According to PBEsol, orthorhombic Al₃BN₄ (No. 44) has an average volume per atom of 9 Å³ per atom. At the WC level, tetragonal Sc₂PdCu (No. 123) shows an average volume per atom of 17 Å³ per atom. According to r2SCAN, orthorhombic La₂Ni₃ (No. 64) has an a of 4.966 angstrom, a b lattice parameter of 9.571 angstrom, a unit-cell parameter c of 7.961 angstrom, a calculated density of 7.967 g/cm3, a mean nearest-neighbor separation of 2.658 angstrom and a shortest Ni nearest-neighbour distance of 2.483 angstrom. When it is measured, a = 5.114, b = 9.732, c = 7.907 Å (diffraction, on the paper's own axes). At the HISS level, rhombohedral ZrCo₅Al₂ (No. 166) (remark: doubtful: the run may have ended in a false, metastable or unconverged electronic or spin state) shows a net magnetization of 0.6 μB per atom.